Calculated properties

When potassium yttrium fluoride (KY₂F₇) (Cmmm) is calculated with SevenNet-0+D3(BJ) (machine-learned potential), the V/N is 17.4 Å^3/atom.
We ran vdW-DF3-opt1 on the Sr-Rh-Ni compound SrRhNi (Imma) and found that its V/N is 17.4 Å^3/atom.
We ran r²SCAN on Sn₂CdZnP₂As₂ (C2) (ε_[001] = +3%, uniaxial) and found that its V/N is 25.6 Å^3/atom.
When zinc-blende Sn₀.₅Ge₀.₅ (at 2 gigapascals) is calculated with WC, the V/N is 27.5 Å^3/atom.
We ran BEEF-vdW on SbNO (Cc) (-0.5% (001) biaxial strain) and found that its V/N is 20.8 Å^3/atom.
When LaAgO (P4/nmm) is calculated with r²SCAN, the V/N is 21.4 Å^3/atom.
When the Zr-Zn-Ga compound Zr₄ZnGa (I422) is calculated with OFR2, the V/N is 19.7 Å^3/atom.
When KTaAs2 (I-42d) is calculated with HSE, the V/N is 34.1 Å^3/atom.
We ran PET-MAD-S 1.6 (machine-learned potential) on Nb₃Ge₅As (C2) and found that its V/N is 16.2 Å^3/atom.
When MnSr₂SeO₆ (I4/m) is calculated with HSE (remark: not the ground state), the V/N is 11.7 Å^3/atom.
We ran GGA-PBEsol on AlZnSbTe (R3m) and found that its V/N is 28.6 Å^3/atom.
We ran LAK on ordered Sn₀.₁₂₅Ge₀.₂₅Si₀.₆₂₅ (P-42m) (ε_[001] = +1%, uniaxial) and found that its V/N is 23.3 Å^3/atom.
We ran HSE on PdGe (P4/nmm) and found that its V/N is 15.6 Å^3/atom. In the lab, PdGe (Pnma) shows a volume of 15.75 Å³/atom (diffraction).
When titanium zinc nitride (Ti₂ZnN) (R-3m) is calculated with vdW-DF-C09, the V/N is 12.7 Å^3/atom.
We ran GFN1-xTB (tight binding) on WSSe (R3m) (at 2 GPa) (remark: doubtful: it relaxed to a cell whose proportions differ from the given one's by over 8%) and found that its V/N is 17.0 Å^3/atom.
We ran BEEF-vdW on chalcopyrite GaCuS₂ and found that its V/N is 19.5 Å^3/atom. Measurements on it find a volume of 18.75 Å³/atom (diffraction).
We ran vdW-DF-cx on the Zn-Ga-Al compound Zn₂GaAl₂ (I4/mmm) and found that its V/N is 17.7 Å^3/atom.
We ran HSE on silver aluminum telluride (AgAlTe₂) (I-42d) (at 8 gigapascals) and found that its V/N is 27.1 Å^3/atom. Experiment gives AgAlTe2 (I-42d) at ambient pressure a volume of 29.31 Å³/atom (diffraction).
When yttrium scandium gallium nitride (Y₃Sc₂Ga₂N₇) (R-3m) is calculated with r2SCAN+D3(BJ)-ATM, the V/N is 12.1 Å^3/atom.
We ran r2SCAN+rVV10+SOC on the Rh-Ga compound Rh₇Ga (Fm-3m) (ε_[001] = +2.4%, uniaxial) and found that its V/N is 13.7 Å^3/atom.
We ran GGA-PBEsol on Sr4CoAu (P4/mmm) and found that its V/N is 32.8 Å^3/atom.
We ran MS-B86bl on rock-salt InN (Fm-3m) (ε_[110] = +3%, uniaxial) and found that its V/N is 13.0 Å^3/atom. Experimentally, unstrained InN (P63mc) has a volume of 15.39 Å³/atom (diffraction).
When Ag₄SrBaGe₂Si₂ (Amm2) (+1.5% (001) biaxial strain) is calculated with r²SCAN, the V/N is 22.0 Å^3/atom.
We ran mBEEF on the Mg-Au-Cu compound Mg₂AuCu₃ (R-3m) and found that its V/N is 14.9 Å^3/atom.